{"compound": "ZrTaC2", "space_group": "P4/mmm", "system": "1 + 1 superlattice", "method": "rev-vdW-DF2", "computed E_g [eV]": 0.00}
{"compound": "wurtzite ZnTe", "system": "uniaxially strained by +2.4% along [0001]", "measured": "ZnTe (P63mc): band gap = 2.3 eV (nanostructure, micro-photoluminescence of single nanowires at room temperature)", "method": "HSE", "computed E_g [eV]": 2.14}
{"compound": "ordered Sc0.5Al0.5N", "space_group": "P-4m2, no. 115", "system": "+1.5% (100) biaxial strain", "method": "HSEsol", "computed E_g [eV]": 3.36}
{"compound": "TaMo", "space_group": "P4/nmm, no. 129", "system": "at the lattice parameters of WMo", "method": "GGA-PBEsol", "computed E_g [eV]": 0.00}
{"compound": "B3 BeTe", "measured": "band gap = 2.8 eV (zinc blende, 300 K, indirect, optical reflection)", "method": "GW (G0W0@PBEsol)", "computed E_g [eV]": 2.69}
{"compound": "ordered Si0.5Ge0.5", "space_group": "Pmma, no. 51", "measured": "Si0.5Ge0.5 (alloy, amorphous): optical gap = 1.43 eV (film, hydrogenated a-Si,Ge:H, about 50 at.% Ge, magnetron sputtered, Tauc plot)", "method": "GGA-PBEsol", "computed E_g [eV]": 0.28}
{"compound": "TaTi2C2N", "space_group": "P-3m1, no. 164", "method": "GGA-PBE", "computed E_g [eV]": 0.00}
{"compound": "α-GeTe", "space_group": "R3m, no. 160", "measured": "optical gap = 0.5 eV", "method": "r²SCAN", "computed E_g [eV]": 0.59}
{"compound": "MgO", "space_group": "Fm-3m", "system": "-0.8% uniaxial strain along [001]", "measured": "unstrained MgO (rock-salt, Fm-3m): band gap = 7.8 eV (approximate)", "method": "HSE06@PBE", "computed E_g [eV]": 6.55}
{"compound": "D022 VAl3", "space_group": "I4/mmm, no. 139", "method": "r2SCAN+D3(BJ)-ATM", "computed E_g [eV]": 0.00}
{"compound": "B3 BeSe", "system": "uniaxially strained by +0.75% along [111]", "measured": "unstrained BeSe (F-43m): band gap = 4.2 eV", "method": "r²SCAN", "computed E_g [eV]": 3.12}
{"compound": "Al2BP3", "space_group": "Imm2, no. 44", "method": "GGA-PBEsol", "computed E_g [eV]": 0.72}
{"compound": "AlBN2", "space_group": "P-4m2, no. 115", "system": "+1.5% (001) biaxial strain", "method": "GW (G0W0@PBE)", "computed E_g [eV]": 4.40}
{"compound": "Nb2AlC MAX phase", "measured": "band gap = 0 eV (MAX phase, a metal, no gap)", "method": "revPBE", "computed E_g [eV]": 0.00}
{"compound": "AgCu2Sb", "space_group": "P-6m2", "system": "on the lattice of InCu2Sb", "method": "r²SCAN", "computed E_g [eV]": 0.00}
{"compound": "KLiTe", "space_group": "P4/nmm, no. 129", "system": "at 2 gigapascals", "method": "GW (G0W0@PBEsol)", "computed E_g [eV]": 4.16}